Computed values

According to DFT-LDA, Bi2SeTe2 (R3m) has a Voigt–Reuss–Hill shear modulus of 26.71 GPa, a polycrystalline Young's modulus (Hill) of 66.81 GPa, an elastic stiffness constant C11 of 87.10 GPa, an elastic stiffness constant C12 of 24.15 GPa and an elastic stiffness constant C13 of 31.52 GPa.
At the GFN1-xTB (tight binding) level, AlB7N8 (Cmm2) (remark: doubtful: it relaxed to a cell whose proportions differ from the given one's by over 8%) shows a calculated Eg^dir of 2.496 eV.
At the B3LYP level, InKF4 (I-4m2) shows a calculated Eg^dir of 6.491 eV.
According to rev-vdW-DF2, ordered Si3.5Ge1.5C2 (R3m) (at 1 GPa) has a lattice parameter along the a axis of 3.041 Å, a c of 74.26 Å, a density ρ of 3.875 g/cm^3, a mean nearest-neighbour distance of 2.086 Å, a distance from silicon to the closest atom in its first coordination shell of 1.843 Å and a longest Si bond length in the first coordination shell of 2.735 Å.
At the DFT (PBE) level, Al4Ru3 (Cm) (on the lattice of Co3Al4) shows a DOS near EF (about ±0.2 eV) of 0.516 states/eV per atom.
According to DFT (PBEsol), WGeSi (I4mm) (+3.38% shear strain between [100] and [001]) has a calculated band gap Eg of 0.00 eV.
According to DFT (PBEsol), ordered Ga0.5Al0.5N (P3m1) (-3% biaxial strain in the (0001) plane) has a mean atomic volume of 10.4 Å^3/atom.
At the MACE-MPA-0 (machine-learned potential) level, ordered Al0.5InGa0.5O3 (R3) (-3% biaxial strain in the (0001) plane) shows a strain energy of 24.83 meV per atom and an average in-plane normal stress (+ tensile, − compressive) of -12.21 GPa.
At the DFT (PBEsol) level, NiSiN2 (P3m1) (+3% shear strain between [11-20] and [0001]) shows a calculated band gap Eg of 0.00 eV.
At the PBE+D3(BJ) level, MoNbSe2S2 (P-6m2) shows a heat of formation of -0.91 eV atom⁻¹.
According to DFT (PBEsol), Ag5Cl3I2 (Immm) has a lattice parameter along the a axis of 4.045 Å, a b of 5.718 Å, a c of 19.77 Å, a density ρ of 6.533 g/cm^3, a mean nearest-neighbour distance of 2.755 Å and a distance from chlorine to the closest atom in its first coordination shell of 2.701 Å.
At the PET-OMat-S (machine-learned potential) level, CrMo7N8 (Cm) (-1.5% biaxial strain in the (001) plane, other dimensions held) shows a strain energy of 8.244 meV per atom and an average in-plane normal stress (+ tensile, − compressive) of -10.53 GPa.
According to PBEsol0, ordered AlSb0.25As0.75 (P-43m) has a calculated band gap Eg of 2.02 eV.
At the DFT (PBE) level, MoCrO6 (P4/n) (remark: doubtful) shows a heat of formation of -1.69 eV atom⁻¹.
According to r2SCAN meta-GGA, PbNbS2 (P63/mmc) has a heat of formation of -1.06 eV atom⁻¹.
At the PET-OMat-S (machine-learned potential) level, GaIn2BSb4 (R3m) shows a mean atomic volume of 30.2 Å^3/atom.
When unstrained Si3N4 (amorphous) is measured, the band gap is 5.0 eV (approximate value). At the HSE06@PBE level, β-Si3N4 (P63/m) (+2.25% uniaxial strain along [0001]) shows a calculated band gap Eg of 5.22 eV.
At the DFT (PBEsol) level, Sn2Zn3Pt3 (Pmm2) (-2.4% uniaxial strain along [100]) shows a mean atomic volume of 17.0 Å^3/atom.
According to PET-MAD-S 1.6 (machine-learned potential), Cd2SeTe (P3m1) has an E − E(P-3m1) of -132.1 meV per atom.
In experiments on Sc (P63/mmc), the shear modulus is 29.1 GPa (α, close-packed hexagonal, 300 K), the Young's modulus is 74.4 GPa (α, 300 K), the C11 is 98.1 GPa (α, close-packed hexagonal, single crystal, 300 K), the C12 is 39.7 GPa (295 K, measured values compiled by Hearmon) and the C13 is 29.4 GPa (single crystal). At the DFT (PBE) level, hcp Sc (P63/mmc) shows a DOS near EF (about ±0.2 eV) of 2.021 states/eV per atom, a Voigt–Reuss–Hill shear modulus of 31.91 GPa, a polycrystalline Young's modulus (Hill) of 80.05 GPa, an elastic stiffness constant C11 of 100.2 GPa, an elastic stiffness constant C12 of 37.63 GPa and an elastic stiffness constant C13 of 28.21 GPa.
According to DFT (PBEsol), ordered BiTe0.25Se0.75 (R-3m) (-1% biaxial strain in the (0001) plane) has a lattice parameter along the a axis of 4.569 Å, a c of 37.28 Å, a density ρ of 8.871 g/cm^3, a mean nearest-neighbour distance of 3.040 Å, a distance from tellurium to the closest atom in its first coordination shell of 3.178 Å and a longest Te bond length in the first coordination shell of 3.178 Å.
According to DFT (PBE), ordered Hg0.5Zn0.5Se0.5Te0.5 (Pmm2) (remark: without LO-TO splitting) has a top zone-centre optical mode of 171 1/cm.
According to rigid-ion Morse (force field), Sn2Ba3O7 (I4/mmm) (remark: without LO-TO splitting) has a top zone-centre optical mode of 674 1/cm.
According to DFT (PBEsol), NiTaSi2 (Pmm2) (on the lattice of HfNiSi2) has a DOS near EF (about ±0.4 eV) of 0.480 states/eV per atom.